PBEsol run on BeHgZn2S4 in R3m finished: θ_D^el = 306.6 K
LDA run on D022 VAl3 in I4/mmm, (100) surface, 5.6 Å film finished: calculated band gap = 0.00 eV
TM run on MoPt2Si2Ge in Pmc2_1, #26 (remark: doubtful: it includes the strain energy of another functional's geometry) finished: ΔE_f = -0.61 eV/atom
PBEsol run on Pb4SnS5 in I4/m, #87, (110) surface plane, 13.1 Å film finished: γ_surf = 0.34 J/m2
LDA+U run on VGeO4 in I4_1md, #109, (110) surface plane, 4.4 Å film finished: maximum spin magnetic moment on a single atom = 1.002 μB
PBEsol run on BeCd4Te5 in I-4, #82, Au_Cd defect, 1 in 12 finished: substitution energy = 1.34 eV
PBEsol run on La2Pt4PdGa3 in C222, #21, Pb_Ga defect (8-fold site), 1 in 9 finished: substitution energy = 0.59 eV
r2SCAN-L run on dititanium carbide in I4_1/amd, #141, Na_Ti defect, 1 in 16 (remark: doubtful: it includes the strain energy of another functional's geometry) finished: substitution energy = 3.62 eV
SCAN+rVV10 run on SrMgCl4 in Cmmm, #65 finished: atomic volume = 26.8 Å3/atom
MACE-MPA-0 (machine-learned potential) run on α-cristobalite germania, (101) surface plane, 4.1 Å film finished: γ_surf = 0.34 J/m2
r2SCAN run on HfZr2S3Se3, As_S defect in a sheet, 1 in 12 finished: lattice parameter along the a axis = 6.456 Å, thickness excluding van der Waals radii = 3.247 Å, average distance from the impurity site to the 3 nearest atoms = 2.638 Å, relative change in area per atom = -0.525 %
HSE06 run on layered hexagonal MgMoN2, F_N defect, 1 in 16 finished: calculated HOMO-LUMO energy gap ΔE_HL = 0.000 eV
r2SCAN+D3(BJ)-ATM run on L10 VIr in P4/mmm, (101) surface, 8.7 Å film finished: calculated band gap = 0.00 eV
HSE06 run on MoMnGaC in P-3m1, #164, (11-20) surface plane, 7.4 Å film finished: workfunction = 4.08 eV
r2SCAN+SOC run on Sr2Ga3 in Cmcm, #63 finished: DOS near E_F (about ±0.4 eV) = 0.530 states/eV per atom
HSEsol run on RbBeF3 in P212121, (001) surface, 18.8 Å film finished: calculated band gap = 8.39 eV
HSE06 run on MgNi6As2P2 in Amm2, #38 finished: DOS near E_F (about ±0.4 eV) = 0.346 states/eV per atom
PBEsol run on SnGeSi4N8 in I-4, #82, neutral V_Sn defect, 56-atom cell (remark: doubtful: two programs disagree under PBEsol) finished: maximum spin magnetic moment on a single atom = 0.449 μB
r2SCANh run on lithium superoxide in P2_1/c, #14, neutral V_O defect (3-fold site), 24-atom cell finished: calculated largest spacing between adjacent energy levels near the Fermi level = 3.223 eV, calculated HOMO-LUMO energy gap ΔE_HL = 1.533 eV
r2SCAN run on La2Ni2Zn in Immm, #71 finished: lattice parameter along the a axis = 4.402 Å, unit-cell parameter b = 5.480 Å, c lattice constant = 8.430 Å; vs expt.: a = 4.381, b = 5.459, c = 8.605 Å (single crystal, single-crystal diffraction, on the paper's own axes)
PBEsol run on La2Rh4ZnGe3 in C222, #21, As_Ge defect (4-fold site), 1 in 9 finished: substitution energy = -0.34 eV
GFN1-xTB (tight binding) run on SnGeSi14C4 in Pm, #6 finished: calculated band gap = 0.00 eV
PBEsol run on Ag3Cu2Al3 in R3m finished: incompressibility = 112 GPa
vdW-DF3-opt2 run on D019 Ni3Sn, Au_Sn defect, 1 in 6 finished: substitution energy = 1.12 eV
r2SCAN run on Cd4HgS3Te2 in Cm, #8, (010) surface plane, 8.6 Å film finished: γ_surf = 0.30 J/m2
PBEsol run on Cr4Ru in I4/m, #87, (100) surface plane, 6.4 Å film finished: DOS near E_F (about ±0.2 eV) = 1.130 states/eV per atom
PET-OMat-S (machine-learned potential) run on Sc4SiAsS2 in P2/m, neutral As vacancy, 32-atom cell, from the pure elements finished: ΔE_f = 3.03 eV
r2SCAN run on Zr2Ni3Sn2 in R3m, #160, neutral Sn_Zr defect (13-fold site), 28-atom cell finished: average outward displacement of the defect's nearest neighbors = -0.013 Å, largest atomic shift in the host crystal = 0.153 Å
PBEsol run on HfTi2N2 in Immm, (100) surface, 9.3 Å film finished: calculated band gap = 0.00 eV
PBEsol run on Tl2PtCl5Br in I4mm, #107 finished: m_e* = 0.55 mₑ
HSE06 run on Zr2PtPdAl2 in Amm2, #38 finished: DOS near E_F (about ±0.4 eV) = 0.493 states/eV per atom
PBEsol+DMFT run on CrCoB in Fmmm, #69, (110) surface plane, 7.1 Å film finished: max. long-lived d moment (PM state) = 3.362 μB, largest instantaneous d-shell moment m_inst = 3.655 μB